How well do first-principles methods describe BaCo2(AsO4)2 (R-3)?

Volume: expt.: 13.08 Å³/atom (293 K, diffraction) | calculated: DFT (r2SCAN) 13.06 Å³/atom; PBE+U 13.7 Å³/atom; MACE-MPA-0 (machine-learned potential) 14.1 Å³/atom; DFT (PBE) 13.62 Å³/atom; r2SCAN+U 13.13 Å³/atom